Simulation summary

Within PBE+D3(BJ), α-CsPbI3 (Pm-3m) is found to have a formation energy of -1.26 eV atom⁻¹. Experimentally, CsPbI3 (Pnma) has a formation enthalpy of -538.9 kJ/mol (solution calorimetry in DMSO). AgCrS2 (silver chromium disulfide) (R3m) was studied in SevenNet-0 (machine-learned potential), where its formation energy equals -0.49 eV atom⁻¹. Within BLYP, CoAl2 (P-3m1) is found to have a formation energy of -0.23 eV atom⁻¹. Within SevenNet-l3i5 (machine-learned potential), ScHf3ZrAlN2 (P3m1) is found to have a formation energy of -1.04 eV atom⁻¹. Within DFT-PBE, a sheet of HfSSe (C2/m) (1 layer) (remark: doubtful: it includes the strain energy of another functional's geometry) is found to have a formation energy of -1.52 eV atom⁻¹. Within revTPSS, MgCdZn2O4 (Amm2) (remark: doubtful: it includes the strain energy of another functional's geometry) is found to have a formation energy of -1.53 eV atom⁻¹. Cu6Te2SSe3 (P3m1) was studied in DFT-PBEsol, where its formation energy equals -0.08 eV atom⁻¹. Ti2SiGe (C2/m) was studied in PET-MAD-S 1.6 (machine-learned potential), where its formation energy equals -0.51 eV atom⁻¹. Within PET-OMat-S (machine-learned potential), Ga5As4Sb (Imm2) is found to have a formation energy of -0.28 eV atom⁻¹. A sheet of GeBi2S2Te2 (R3m) (1 layer) was studied in r2SCAN+rVV10 (remark: doubtful: it includes the strain energy of another functional's geometry), where its formation energy equals -0.25 eV atom⁻¹. Within SevenNet-l3i5 (machine-learned potential), CuAuSn (I4/mmm) is found to have a formation energy of -0.10 eV atom⁻¹. Ta3Nb3W2 (Pmmm) was studied in PET-OMat-S (machine-learned potential), where its formation energy equals -0.01 eV atom⁻¹. MgCd2O3 (Cm) was studied in DFT-r2SCAN (remark: doubtful: it includes the strain energy of another functional's geometry), where its formation energy equals -1.72 eV atom⁻¹. Within PET-OMat-S (machine-learned potential), Fe3Co (Cmmm) is found to have a formation energy of -0.01 eV atom⁻¹. TaTi2NbO8 (Pmmm) was studied in LAK (remark: doubtful: it includes the strain energy of another functional's geometry), where its formation energy equals -3.13 eV atom⁻¹. Within MS2, Bi2Se2IBr (Pmn21) (remark: doubtful: it relaxed to a cell whose proportions differ from the given one's by over 8%) is found to have a formation energy of -0.52 eV atom⁻¹. In2GaSb3 (Imm2) was studied in r2SCAN+rVV10 (remark: doubtful: it includes the strain energy of another functional's geometry), where its formation energy equals -0.19 eV atom⁻¹. Tl2BiAsCl8 (Immm) was studied in AM05, where its formation energy equals -0.91 eV atom⁻¹. Within DFT-PBEsol, Pd4Al3Ge (R3) is found to have a formation energy of -0.82 eV atom⁻¹. Within DFT-PBE, delta′-dititanium nitride (remark: doubtful: it includes the strain energy of another functional's geometry) is found to have a formation energy of -1.34 eV atom⁻¹. Measurements on Ti2N (P42/mnm) find a formation enthalpy of -397.4 kJ/mol (handbook value quoted as experimental). MnFe2Ni3 (P2/m) was studied in DFT (LDA) (remark: doubtful: it includes the strain energy of another functional's geometry), where its formation energy equals 0.02 eV atom⁻¹. HfTiO4 (hafnium titanate) (P21212) was studied in DFT (LDA) (remark: doubtful: it includes the strain energy of another functional's geometry), where its formation energy equals -3.65 eV atom⁻¹. As measured, HfTiO4 (orthorhombic alpha-PbO2 type, disordered, Pbcn) has a formation enthalpy of -2034 kJ/mol (powder, 298 K, oxide-melt solution calorimetry with tabulated oxide enthalpies). Within DFT-PBE, GaB5Sb6 (Cm) is found to have a formation energy of 0.38 eV atom⁻¹. Zr5C2N3 (R-3m) was studied in DFT-PBE (remark: doubtful: it includes the strain energy of another functional's geometry), where its formation energy equals -1.43 eV atom⁻¹. Cd4Mg3ZnTe8 (I-4m2) was studied in PBE+rVV10L (remark: doubtful: it includes the strain energy of another functional's geometry), where its formation energy equals -0.54 eV atom⁻¹. Zr3CN (R3c) was studied in DFT (LDA) (remark: doubtful: it includes the strain energy of another functional's geometry), where its formation energy equals -1.22 eV atom⁻¹. Within MACE-MPA-0 (machine-learned potential), CdZn5S3Se3 (P3m1) is found to have a formation energy of -0.72 eV atom⁻¹. MgZn2O3 (C2/m) was studied in PBE+D3(BJ) (remark: doubtful: it includes the strain energy of another functional's geometry), where its formation energy equals -1.78 eV atom⁻¹. In2AlP2Sb (P-3m1) was studied in DFT-r2SCAN, where its formation energy equals -0.12 eV atom⁻¹. Within DFT-PBE, a sheet of HfVS4 (P2/m) (1 layer) (remark: doubtful: it includes the strain energy of another functional's geometry) is found to have a formation energy of -1.22 eV atom⁻¹. Zn2SiGeN4 (P21) was studied in DFT-PBE, where its formation energy equals -0.38 eV atom⁻¹. Within DFT-PBEsol, AgCu2Sn (P21/m) (remark: doubtful: it includes the strain energy of another functional's geometry) is found to have a formation energy of 0.03 eV atom⁻¹.